DFT results

With DFT-HSE06, we obtain for rubidium vanadium oxide (Rb2VO3) [Cmcm] a theoretical Eg (direct) of 3.57 eV. Calculations on iron scandium indium oxide (FeScIn2O6) [R3] with DFT-HSE06 yield a theoretical Eg (direct) of 4.02 eV. Calculations on sodium gadolinium copper oxide (NaGdCu6O8) [Pm-3] with DFT-HSE06 yield a theoretical Eg (direct) of 2.58 eV. Calculations on LiThBiS [P4/nmm] with DFT-HSE06 yield a theoretical Eg (direct) of 0.57 eV and a theoretical fundamental gap including spin–orbit effects of 0.00 eV. With r2SCAN+rVV10, we obtain for ordered In0.5Ga0.5Br [P21/m] a theoretical Eg (direct) of 1.47 eV. With DFT-HSE06, we obtain for Cs2AgZnS5C5N5 [Pmn21] a theoretical Eg (direct) of 4.17 eV and a theoretical fundamental gap including spin–orbit effects of 4.16 eV. Calculations on ordered CsK0.5Li0.5Se [Ibam] with DFT-HSE06 yield a theoretical Eg (direct) of 3.27 eV and a theoretical fundamental gap including spin–orbit effects of 3.06 eV. Calculations on KCeSiS4 [P21/m] with DFT-HSE06 yield a theoretical Eg (direct) of 3.29 eV. When it is measured, the optical gap is 2.68 eV (powder, diffuse reflectance). With DFT-HSE06, we obtain for lithium bismuth ruthenium oxide (LiBi2RuO6) [P21/c] a theoretical Eg (direct) of 1.57 eV. Calculations on manganese indium aluminum sulfide (MnInAlS4) [I-4] with GW (G0W0@r2SCAN) yield a theoretical Eg (direct) of 3.54 eV, a theoretical fundamental gap including spin–orbit effects of 3.53 eV, a Z(VBM) of 0.75 and a CBM quasiparticle weight Z of 0.79. With r2SCAN+rVV10, we obtain for C9H18N2O3S [P21] a theoretical Eg (direct) of 5.18 eV. Calculations on Mn(C3H6O)2(SCN)2 [P-1] with DFT-HSE06 yield a theoretical Eg (direct) of 3.91 eV. With GW (G0W0@r2SCAN), we obtain for CuAu-ordered GaAs0.5P0.5 a theoretical Eg (direct) of 2.08 eV, a Z(VBM) of 0.78, a CBM quasiparticle weight Z of 0.80, a theoretical fundamental gap including spin–orbit effects of 1.97 eV and a theoretical min. direct gap (incl. SOC) of 2.01 eV. As measured, GaAs0.5P0.5 (alloy, F-43m) has a smallest direct gap of 2.04 eV (polycrystal, 1e+17 carriers per cm³, 300 K, electroreflectance) and a band gap of 2.05 eV. With DFT-HSE06, we obtain for PuK2O2F4 [C2/m] a theoretical Eg (direct) of 4.02 eV. With GW (G0W0@r2SCAN), we obtain for Ba2Sb2O2Se3 [C2/m] a theoretical Eg (direct) of 1.74 eV, a Z(VBM) of 0.77, a CBM quasiparticle weight Z of 0.78, a theoretical fundamental gap including spin–orbit effects of 1.68 eV and a theoretical min. direct gap (incl. SOC) of 1.68 eV. Calculations on C8H13I2NO [P21] with DFT-HSE06 yield a theoretical Eg (direct) of 3.53 eV, a theoretical fundamental gap including spin–orbit effects of 3.26 eV and a theoretical min. direct gap (incl. SOC) of 3.26 eV. Calculations on PdTeO4 [Pbcn] with DFT-HSE06 yield a theoretical Eg (direct) of 1.24 eV. With DFT-HSE06, we obtain for Ba2VOF6 [Cc] a theoretical Eg (direct) of 3.54 eV. Calculations on AgS2O6Cl2 [P-1] with DFT-HSE06 yield a theoretical Eg (direct) of 2.18 eV. With DFT-HSE06, we obtain for ordered K0.8Na0.2Cl [R-3m] a theoretical Eg (direct) of 6.51 eV and a theoretical fundamental gap including spin–orbit effects of 6.48 eV. Calculations on lithium neptunium sulfide (Li4Np3S8) [R-3m] with DFT-HSE06 yield a theoretical Eg (direct) of 2.44 eV. With DFT-HSE06, we obtain for InBS2 [R-3m] a theoretical Eg (direct) of 2.31 eV and a theoretical fundamental gap including spin–orbit effects of 2.18 eV. With DFT-HSE06, we obtain for strontium chromium osmium oxide (SrCrOsO6) [P312] a theoretical Eg (direct) of 1.27 eV. With GW (G0W0@r2SCAN), we obtain for Mg3Hg2Se5 [I-4m2] a theoretical Eg (direct) of 1.71 eV, a Z(VBM) of 0.75, a CBM quasiparticle weight Z of 0.78, a theoretical fundamental gap including spin–orbit effects of 1.64 eV and a theoretical min. direct gap (incl. SOC) of 1.64 eV.